First-principles data

TM predicts that TaGe2 (P6222) (at 15 GPa) has a cell volume per atom of 14.6 Å^3/atom. In the lab, TaGe2 (P6222) at ambient pressure shows a volume of 15.79 Å³/atom (diffraction).
r2SCAN+rVV10 predicts that SrPbBr4 (P4/mmm) has a cell volume per atom of 32.8 Å^3/atom.
SevenNet-0 (machine-learned potential) gives Ba3MgN2O (P4/mmm) a cell volume per atom of 23.6 Å^3/atom.
SOGGA predicts that chalcopyrite CuInS2 (I-42d) has a cell volume per atom of 20.5 Å^3/atom. Experimentally, it has a volume of 21.20 Å³/atom (diffraction).